Compound & Symmetry & System & Theory & Volume [Å³/atom] & measured \\
\hline
Sr2AsI & R-3m & - & r2SCAN+rVV10 & 35.4 & - \\
LiMnO4 & P21/c & no spin & r2SCAN+rVV10 & 11.6 & LiMnO4 (Cmcm): volume = 12.27 Å³/atom (diffraction) \\
Sc5CS4 & C2/m & - & DFT-r2SCAN & 16.8 & - \\
thorium nickel silicide ThNiSi & I41md & - & DFT-r2SCAN & 19.4 & - \\
Rb2LaNb2O7 & Cmcm & - & DFT-r2SCAN & 15.2 & - \\
Ca4H6O & P63mc & - & DFT-HSE06 & 14.2 & - \\
diamond-cubic Ge & Fd-3m & - & r2SCAN+rVV10 & 22.6 & volume = 22.64 Å³/atom (298 K, diffraction) \\
Ag2PS3 & P212121 & - & DFT-HSE06 & 22.5 & volume = 20.21 Å³/atom (diffraction) \\
Mn-Pt compound MnPt2 & I41/amd & - & DFT-r2SCAN & 14.9 & - \\
LiScSn & P4/nmm & - & DFT-r2SCAN & 21.4 & - \\
La-Ru-Sn compound LaRuSn2 & Cmcm & - & DFT-r2SCAN & 23.6 & - \\
Nb-Pt-Ga compound NbPt6Ga & P4/mmm & - & DFT-r2SCAN & 15.3 & - \\
MgBa4Si2N6 & Fddd & - & DFT-r2SCAN & 17.6 & - \\
TbMoB4 & Pbam & - & DFT-r2SCAN & 10.6 & - \\
RbNaPbO3 & Cmcm & - & r2SCAN+rVV10 & 17.4 & - \\
Al2SbAs & I-42d & - & vdW-DF-cx & 25.9 & - \\